First-principles data

| Compound | Symmetry | Functional | V/N [Å³ per atom] | observed |
|---|---|---|---|---|
| SnTiZrPb₃O₉ | Pm, no. 6 | MACE-MPA-0 (machine-learned potential) | 14.5 | - |
| PtNi3Al4 | Cmmm | PBEsol | 12.4 | - |
| Si₂As₂O | Cmc2₁, no. 36 | PBEsol | 19.7 | - |
| ordered LiBr₀.₅Cl₀.₅ | P4/mmm, no. 123 | PBEsol | 18.1 | - |
| V₂TiHfO₈ | Cm, no. 8 | SevenNet-l3i5 (machine-learned potential) | 12.3 | - |
| ZnLi₂Ge | F4̄3m, no. 216 | LDA | 13.5 | volume 14.28 Å³/atom (diffraction) |
| CuAg3I4 | P-43m | PBEsol | 31.5 | - |
| diamond cubic Si | Fd3̄m, no. 227 | CHGNet 0.3.0 (machine-learned potential) | 20.4 | volume 20.02 Å³/atom (298 K, diffraction) |
| MoHfGaAlO₈ | Cm, no. 8 | r2SCAN | 12.2 | - |
| SnZn₂GeS₆ | R3, no. 146 | PBE | 19.7 | - |
| hexagonal Ta₂N | P3̄1m, no. 162 | PBEsol | 13.1 | - |
| TiZrSeS₅ | Pm, no. 6 | PET-OMAD-S+D3(BJ) (machine-learned potential) | 18.4 | - |
| Cu₃InO₂ | R3̄m, no. 166 | MACE-MPA-0 (machine-learned potential) | 16.0 | - |
| BiSb | Pm-3m | PET-OMat-S (machine-learned potential) | 29.7 | - |
| MoP2 | Cmc21 | r2SCAN | 14.8 | - |
| LiC | Immm, no. 71 | PBEsol | 11.6 | volume 11.99 Å³/atom (diffraction) |
| Pd₇Se₂ | P2₁/c, no. 14 | PBEsol | 15.3 | volume 15.46 Å³/atom (diffraction) |
| chalcopyrite AgInSe2 | I-42d | PET-OMAD-S (machine-learned potential) | 27.3 | volume 27.27 Å³/atom (diffraction) |
| ordered Ga₀.₂Al₀.₈Sb | R3m, no. 160 | PET-MAD-S 1.6+D3(BJ) (machine-learned potential) | 29.0 | - |
| Sn₆Ge₈Si₃C₃ | Pm, no. 6 | LDA | 20.9 | - |
| Ti2GeSi3 | C2 | r2SCAN | 14.4 | - |
| ZrNbB4 | Pmmm | r2SCAN | 9.7 | - |
| vacancy-ordered double perovskite PtK₂Br₆ | - | PET-OMat-S (machine-learned potential) | 32.7 | volume 30.80 Å³/atom (diffraction) |
| CdAgLi₂ | F4̄3m, no. 216 | SevenNet-0 (machine-learned potential) | 18.0 | - |